{"formula": "orthorhombic Ba2YCu4O8", "sg": "Cmmm", "xc": "r²SCAN", "maximum local magnetic moment [Bohr magnetons]": 0.47, "magnetization [T]": 0.00, "absolute spin polarisation at the Fermi level [%]": 0.00}
{"formula": "Mn2FeGa", "sg": "Imm2", "xc": "r²SCAN", "maximum local magnetic moment [Bohr magnetons]": 3.33, "magnetization [T]": 0.00, "absolute spin polarisation at the Fermi level [%]": 0.00, "observed": "Mn2FeGa (tetragonal Heusler (D0_22-type), I4/mmm): saturation moment per atom 0.1775 μB (5 K, magnetometry)"}
{"formula": "ScCrO3", "sg": "Pnma", "xc": "HSE06", "maximum local magnetic moment [Bohr magnetons]": 2.39, "magnetization [T]": 0.00, "E(lowest non-FM order) − E(FM) [meV per magnetic atom]": -16, "observed": "ordered moment 2.7 μB (for Cr, at 1.5 K, by neutron diffraction, on a powder)"}
{"formula": "monoclinic Na3FeO3", "sg": "P2_1/c", "xc": "r²SCAN", "maximum local magnetic moment [Bohr magnetons]": 3.53, "magnetization [T]": 0.00, "E(lowest non-FM order) − E(FM) [meV per magnetic atom]": -205}
{"formula": "A15 V3Al", "xc": "r²SCAN", "maximum local magnetic moment [Bohr magnetons]": 1.17, "magnetization [T]": 0.00, "absolute spin polarisation at the Fermi level [%]": 0.00, "E(lowest non-FM order) − E(FM) [meV per magnetic atom]": -15}
{"formula": "monoclinic Ag3Ni3TeO8", "sg": "C2/m", "xc": "r²SCAN", "remark": "the magnetic order is undecided", "maximum local magnetic moment [Bohr magnetons]": 1.61, "magnetization [T]": 0.07, "absolute spin polarisation at the Fermi level [%]": 40, "E(lowest non-FM order) − E(FM) [meV per magnetic atom]": 0.0}
{"formula": "MnFeSiO4", "sg": "Pnma", "xc": "r²SCAN+U", "maximum local magnetic moment [Bohr magnetons]": 4.25, "magnetization [T]": 0.00, "E(lowest non-FM order) − E(FM) [meV per magnetic atom]": -22}
{"formula": "tetragonal Cs2VF5", "sg": "P4/mmm", "xc": "r²SCAN+U", "maximum local magnetic moment [Bohr magnetons]": 1.52, "magnetization [T]": 0.00, "E(lowest non-FM order) − E(FM) [meV per magnetic atom]": -10}
{"formula": "orthorhombic ZrMnFe", "sg": "Amm2", "xc": "r²SCAN", "maximum local magnetic moment [Bohr magnetons]": 3.12, "magnetization [T]": 0.72, "absolute spin polarisation at the Fermi level [%]": 10, "E(lowest non-FM order) − E(FM) [meV per magnetic atom]": -34}
{"formula": "tetragonal Cr2VO6", "sg": "P4_2/mnm", "xc": "r²SCAN", "maximum local magnetic moment [Bohr magnetons]": 2.01, "magnetization [T]": 0.68, "absolute spin polarisation at the Fermi level [%]": 100, "E(lowest non-FM order) − E(FM) [meV per magnetic atom]": 51}
{"formula": "tetragonal Mn2Fe3Al4", "sg": "I4/mmm", "xc": "r²SCAN", "maximum local magnetic moment [Bohr magnetons]": 2.93, "magnetization [T]": 0.00, "absolute spin polarisation at the Fermi level [%]": 0.00, "E(lowest non-FM order) − E(FM) [meV per magnetic atom]": -93}
{"formula": "orthorhombic Zn4MnSe4S", "sg": "Imm2", "xc": "r²SCAN", "maximum local magnetic moment [Bohr magnetons]": 4.19, "magnetization [T]": 0.00, "E(lowest non-FM order) − E(FM) [meV per magnetic atom]": -49}
{"formula": "orthorhombic Sr2La2MgMnO8", "sg": "Pmm2", "xc": "r²SCAN", "maximum local magnetic moment [Bohr magnetons]": 2.44, "magnetization [T]": 0.00, "E(lowest non-FM order) − E(FM) [meV per magnetic atom]": -4}
{"formula": "orthorhombic MgCrVO4", "sg": "Imma", "xc": "r²SCAN+U", "maximum local magnetic moment [Bohr magnetons]": 2.44, "magnetization [T]": 0.16, "E(lowest non-FM order) − E(FM) [meV per magnetic atom]": -33}
{"formula": "orthorhombic Sr4Zn3Ga", "sg": "Pmm2", "xc": "r²SCAN", "maximum local magnetic moment [Bohr magnetons]": 0.04, "magnetization [T]": 0.03, "absolute spin polarisation at the Fermi level [%]": 4}
{"formula": "Al2V4O9", "sg": "P-3c1", "xc": "HSE06", "remark": "the magnetic order is undecided", "maximum local magnetic moment [Bohr magnetons]": 1.49, "magnetization [T]": 0.00, "E(lowest non-FM order) − E(FM) [meV per magnetic atom]": -22}
{"formula": "hexagonal CaMn6GaGe5", "sg": "P-6m2", "xc": "r²SCAN", "maximum local magnetic moment [Bohr magnetons]": 3.41, "magnetization [T]": 0.00, "absolute spin polarisation at the Fermi level [%]": 0.00, "E(lowest non-FM order) − E(FM) [meV per magnetic atom]": -66}
{"formula": "tetragonal K2NiO2", "sg": "I4/mmm", "xc": "HSE06", "maximum local magnetic moment [Bohr magnetons]": 1.43, "magnetization [T]": 0.00, "E(lowest non-FM order) − E(FM) [meV per magnetic atom]": -7}
{"formula": "hexagonal LuFe4B", "sg": "P6/mmm", "xc": "r²SCAN", "maximum local magnetic moment [Bohr magnetons]": 2.77, "magnetization [T]": 1.28, "absolute spin polarisation at the Fermi level [%]": 6, "E(lowest non-FM order) − E(FM) [meV per magnetic atom]": 26, "observed": "saturation moment per atom 0.87 μB (CeCo4B type, 4.2 K)"}
{"formula": "monoclinic Fe3Pd8", "sg": "C2/m", "xc": "r²SCAN", "maximum local magnetic moment [Bohr magnetons]": 3.52, "magnetization [T]": 0.90, "absolute spin polarisation at the Fermi level [%]": 50, "E(lowest non-FM order) − E(FM) [meV per magnetic atom]": 39.9}
{"formula": "monoclinic MnIn2I8", "sg": "C2/c", "xc": "r²SCAN+U+rVV10", "maximum local magnetic moment [Bohr magnetons]": 4.63, "magnetization [T]": 0.00, "E(lowest non-FM order) − E(FM) [meV per magnetic atom]": -1}
{"formula": "Fe2B7", "sg": "Pbam", "xc": "r²SCAN", "remark": "the magnetic order is undecided", "maximum local magnetic moment [Bohr magnetons]": 1.25, "magnetization [T]": 0.00, "absolute spin polarisation at the Fermi level [%]": 0.00, "E(lowest non-FM order) − E(FM) [meV per magnetic atom]": -27}
{"formula": "MnSnF4", "sg": "Cmc21", "xc": "r²SCAN+U", "maximum local magnetic moment [Bohr magnetons]": 4.16, "magnetization [T]": 0.00, "E(lowest non-FM order) − E(FM) [meV per magnetic atom]": -13}
{"formula": "juangodoyite Na2Cu(CO3)2", "xc": "r²SCAN+rVV10", "remark": "the magnetic order is undecided", "maximum local magnetic moment [Bohr magnetons]": 0.66, "magnetization [T]": 0.09, "E(lowest non-FM order) − E(FM) [meV per magnetic atom]": 0.0}